Computed values

According to r2SCAN+rVV10, TiP2S6 (space group Fdd2, no. 43) has a compression modulus of 15 GPa.

At the DFT-r2SCAN level, Cd2ZnSe3 (space group Imm2, no. 44) shows a compression modulus of 55 GPa.

According to r2SCAN+rVV10, LiIn2AsS2 (space group I-4m2, no. 119) has a compression modulus of 47 GPa.

At the DFT-r2SCAN level, Mg2ZnP2 (space group Ibca) shows a compression modulus of 67 GPa.

According to DFT-r2SCAN, Ag4HfTe4 (space group I-42m) has a compression modulus of 38 GPa.

At the r2SCAN+rVV10 level, CuGa2AsTe2 (space group I-4m2) shows a compression modulus of 63 GPa.

At the DFT-r2SCAN level, cubic In2Ge2O7 shows a compression modulus of 229 GPa.

At the r2SCAN+rVV10 level, Ra2GeS4 (space group Pnma) shows a compression modulus of 38 GPa.

At the DFT-r2SCAN level, GaGeO3 (space group P-31m, no. 162) shows a compression modulus of 137 GPa.

As measured, AgGaO2 (R-3m) has a bulk modulus of 169 GPa (3-layer polytype, powder, synchrotron XRD to 9.7 GPa). According to r2SCAN+rVV10, alpha-AgGaO2 (space group R-3m) has a compression modulus of 166 GPa.

According to r2SCAN+U, Bi2Fe2Al2O9 (space group Pbam, no. 55) has a compression modulus of 101 GPa.

According to r2SCAN+rVV10, Ba3SiO5 (space group I4/mcm, no. 140) has a compression modulus of 88 GPa.